First-principles data

| compound | symmetry | case | method | result | observed |
|---|---|---|---|---|---|
| perovskite caesium calcium fluoride | - | - | HSE | computed minimum direct band gap 9.35 eV | - |
| CsCdBr3 | Cmcm | - | HSEsol | computed minimum direct band gap 3.98 eV; density 4.24 g cm⁻³; decomposition energy ΔEd (compound minus competing phases) 73 meV per atom | CsCdBr3 (P63/mmc): optical gap = 4.1 eV (experimental value quoted from earlier work); CsCdBr3 (hexagonal, P63/mmc): density = 4.77 g/cm³ |
| rhombohedral LuGaO3 | R3c | - | HSE | computed minimum direct band gap 5.41 eV | - |
| rhombohedral lunar caustic | R-3c | - | HSE | computed minimum direct band gap 3.88 eV; density 4.05 g cm⁻³; decomposition energy ΔEd (compound minus competing phases) -104 meV per atom | AgNO3 (orthorhombic, Pbca): density = 4352 kg/m³ (293 K) |
| orthorhombic Li3Mn2SnAs | Imma | - | r²SCAN | computed minimum direct band gap 0.44 eV | - |
| monoclinic diantimony trioxide | P2_1 | spin polarization neglected | r2SCAN+rVV10 | computed minimum direct band gap 2.80 eV | Sb2O3 (Pccn): band gap = 3.32 eV (powder, UV-Vis diffuse reflectance) |
| tetragonal Rb2HgF4 | I4/mmm | - | HSE | computed minimum direct band gap 5.23 eV | - |
| monoclinic BaBeSi2O6 | Cc | - | HSE | computed minimum direct band gap 7.29 eV | - |
| monoclinic Li3FeAl2O6 | C2/m | - | r2SCAN+U | computed minimum direct band gap 2.78 eV | - |
| orthorhombic BaCdS2 | Pnma | - | HSE | computed minimum direct band gap 2.64 eV | - |
| tetragonal YBi2O4Cl | P4/mmm | - | r2SCANh | computed minimum direct band gap 2.84 eV; density 7.58 g cm⁻³; decomposition energy ΔEd (compound minus competing phases) -82 meV per atom | - |
| monoclinic Zn2GaGe2As5 | C2 | - | HSE | computed minimum direct band gap 1.01 eV | - |